Computed values

Compound, Space group, System, Theory, Result, experiment
SrGaSnH, P3m1, -, DFT-PBEsol, density 5.404 g/cc; lattice parameter a 4.424 Å; c-axis lattice parameter 5.022 Å; mean bond length between the Sn site and its 3 nearest neighbours 2.660 Å, "a = 4.483, c = 5.191 Å (diffraction)"
ordered In0.5Ga0.5N, R-3m, uniaxially strained by +2% along [0001], DFT-PBEsol, GH 90.06 GPa; Hill-averaged Young's modulus 233.2 GPa; elastic modulus C11 327.5 GPa; elastic modulus C12 163.3 GPa; elastic modulus C13 79.63 GPa, -
B2 RhAl, Pm-3m, at 6 GPa, PET-OMAD-S (machine-learned potential), GH 110.4 GPa; Hill-averaged Young's modulus 283.3 GPa; elastic modulus C11 338.6 GPa; elastic modulus C12 157.7 GPa; elastic modulus C44 126.1 GPa; Poisson's ratio (Voigt–Reuss–Hill average) 0.283, -
B2 PdCu, Pm-3m, at 5 GPa, MEAM (force field), cell volume per atom 12.4 Å³ per atom, PdCu (Pm-3m) at ambient pressure: volume 13.34 Å³/atom (diffraction)
ordered Ta0.5Nb0.5Al3, Cmmm, -, vdW-DF-cx, cell volume per atom 15.9 Å³ per atom, -
In2AlAs2Sb, I-4m2, -, MACE-MPA-0 (machine-learned potential), minimum optical phonon frequency ω_min at the Γ point (imaginary modes negative) 49.23 cm^-1, -
cubic BAs, F-43m, -1.2% (001) biaxial strain, PBE+D3, average electron effective mass 0.29 m0, -
fcc Ir, Fm-3m, +6.75% shear strain between [001] and [110], DFT-PBEsol, mean density of states in a window of roughly ±0.2 eV centred on EF 0.925 states/eV per atom; average Fermi velocity 7.732 10⁵ m/s; Drude plasma energy ħω_p averaged over directions 10.75 eV; direction-averaged resistivity scaling figure of merit (ρ0λ) 3.648 10⁻¹⁶ Ω m²; strain energy per atom 58.56 meV/atom; shear stress τ 19.56 GPa, "Ir (Fm-3m): product of resistivity and mean free path 3.8 10⁻¹⁶ Ω m² (film, 295 K, by Fuchs' model, Fuchs-Sondheimer fit of resistivity against thickness)"